Within DFT-PBEsol, CsCl-type NiMn (under biaxial strain of +1% in the (001) plane, other dimensions fixed) is found to have an average nearest-neighbour interatomic distance of 2.502 angstrom, a minimum first-shell distance around Ni of 2.502 angstrom and a maximum distance from Ni to its first-shell neighbors of 2.502 angstrom.
Cs2AuSb (space group Cmcm, orthorhombic) was studied in DD-r²SCANH, where its calculated Eg equals 1.93 eV.
Within r²SCAN+SOC, Cs2CrBr6 (space group Fm-3m, cubic) (+3% strain applied along the [110] axis) is found to have a mean density of states in a window of roughly ±0.2 eV centred on EF of 1.403 states/eV per atom, a maximum spin magnetic moment on a single atom of 2.913 μ_B and a magnitude of the largest atomic orbital magnetic moment of 0.047 μ_B.
Pt5Sn2 (space group P4/mmm, tetragonal) (+2% [110] uniaxial strain, lateral dimensions fixed) was studied in DFT (r2SCAN), where its average nearest-neighbour interatomic distance equals 2.757 angstrom, its minimum first-shell distance around Sn equals 2.723 angstrom and its maximum distance from Sn to its first-shell neighbors equals 2.899 angstrom.
Within hybrid DFT (HSE06), HfW4Se10 (space group P-3m1, trigonal) (remark: doubtful: it includes the strain energy of another functional's geometry) is found to have a formation energy of -0.48 eV/atom.
Ni3Si (space group Fm-3m, cubic) (using the Mn3Si cell parameters) was studied in hybrid DFT (HSE06), where its net magnetization equals 0.01 Bohr magnetons per atom.
Fe5PtPdNi (space group Imma, orthorhombic) was studied in PBEsol+DMFT, where its largest local d moment surviving at long times in the paramagnet equals 2.244 μ_B and its largest instantaneous d-shell magnetic moment equals 2.608 μ_B.
Within hybrid DFT (HSE06), CrN (space group I4/mmm, tetragonal) (remark: doubtful) is found to have a calculated Eg of 1.11 eV.
Within DFT-PBEsol, V3SnGe5 (space group C2) is found to have a volume of 15.1 Å^3/atom.
Within DD-RSH-CAM, C3H6MoN2O6 (space group P21/m) (at 3 GPa) is found to have a calculated smallest direct gap of 5.561 eV.
MoPd12 (space group Im-3, cubic) was studied in PET-OMat-S (machine-learned potential), where its bulk elastic modulus equals 154 GPa.
Within r²SCAN+rVV10, ZnCN2 (space group R-3m, rhombohedral) is found to have a calculated Eg of 2.45 eV. Experimentally, ZnCN2 (I-42d) has a band gap of 4.32 eV (indirect gap).